compound; symmetry; system; method; remark; result; lab value
GaBNAs; P-6m2, #187; -; rev-vdW-DF2; -; cell volume per atom 16.2 Å3/atom; -
BaMnSb; P4/nmm; -; DFT-HSE06; not the ground state; bulk modulus B0 36 GPa; -
Co2HfSi2; I4/mmm, #139; +3.6% shear deformation between [100] and [001]; PBEsol+DMFT; -; calculated bandgap energy 0.00 eV; -
CsRb2LuI6; R3; -; SOGGA; doubtful; hole conductivity effective mass (directional harmonic mean) 5.224 mₑ; -
Ti6CoSe2; P-62m, #189; -; MACE-MPA-0 (machine-learned potential); -; "elastic modulus C44 72.83 GPa; Poisson's ratio (Hill) 0.316; polycrystalline P-wave velocity 5.879 km/s; isotropic aggregate VS 3.048 km/s; Debye characteristic temperature from elastic data 407.0 K"; -
barium silicofluoride; R-3m, #166; under uniaxial strain of +2% in the [0001] direction; DFT-PBEsol; -; lowest ω_opt(Γ) (< 0 if imaginary) 20.70 1/cm; -
ScCu4Zn; F-43m, #216; -; PET-OMat-S (machine-learned potential); -; "polycrystalline P-wave velocity 4.949 km/s; isotropic aggregate VS 2.633 km/s; Debye characteristic temperature from elastic data 364.7 K"; -
AgSnF6; P-1, #2; -; DFT-PBEsol; doubtful: two programs disagree under PBEsol; cell volume per atom 15.4 Å3/atom; volume = 14.73 Å³/atom (diffraction)
MgSn3O4; Amm2, #38; -; rVV10; -; lowest ω_opt(Γ) (< 0 if imaginary) 74.07 1/cm; -
wurtzite zinc monoselenide; P6_3mc, #186; ε_biax = +2% in the (11-20) plane; DFT (LDA); -; "energy relative to the unstrained structure 6.178 meV/atom; average in-plane stress (σxx + σyy)/2 (tensile > 0) 2.233 GPa"; -
BPS4; I222; -; PET-OMat-S+D3(BJ) (machine-learned potential); -; cell volume per atom 21.3 Å3/atom; volume = 22.15 Å³/atom (diffraction)
NbWTiO9; P3m1; on the lattice of NbWIrO9; DFT-PBEsol; -; calculated bandgap energy 0.00 eV; -